At the DFT (PBE) level, a (110) slab of WSi2 (tungsten silicide) (about 11 Å thick) shows an E_vac − E_F of 4.29 eV.

At the SevenNet-l3i5 (machine-learned potential) level, trigonal PtNiAl3 intermetallic in P3m1 shows a Voigt–Reuss–Hill shear modulus of 48.92 GPa, an aggregate Young's modulus Y (VRH) of 132.6 GPa, a single-crystal elastic constant C11 of 215.9 GPa, a single-crystal elastic constant C12 of 124.1 GPa, a single-crystal elastic constant C13 of 107.2 GPa and a single-crystal elastic constant C33 of 267.1 GPa.

According to HSE06 hybrid DFT, an atomically thin sheet of rhombohedral CrBr3 (chromic bromide) in R-3 (2 layers) (remark: doubtful: the step to a band edge, which was taken from another method's bands, may not hold here) has a VBM depth below vacuum of 7.45 eV.

Experimentally, GeS (Pnma) has an electron affinity of 4.11 eV (photoemission ionisation energy minus band gap). According to HSE06@PBE, an atomically thin sheet of orthorhombic germanium(II) sulfide (1 layer) has a conduction band minimum below the vacuum level of 3.04 eV.

According to DFT (PBEsol), the (010) facet of orthorhombic Nb2W3 intermetallic in Fmmm (9.0 Å film) has a surface energy per unit area of 3.09 J m-2.

According to DFT (PBE), Al-site Zn in rhombohedral magnesium scandium aluminum oxide (MgScAlO4) in R3m (1 in 4) has a lattice parameter along the a axis of 3.296 angstrom, a c of 25.03 angstrom, an average nearest-neighbor distance at the 5-coordinate dopant site of 2.002 angstrom and an atomic volume change ΔΩ/Ω_0 of 1.595 %.

According to r2SCAN meta-GGA, the (110) surface of Cu in Fm-3m (3.8 Å film) (remark: doubtful) has a N(E) within ~0.2 eV of E_F of 0.305 states/eV per atom.

At the PBE+D3(BJ) level, a sheet of TiSnSe4 in P21/m (1 layer) shows a formation energy of -0.60 eV per atom.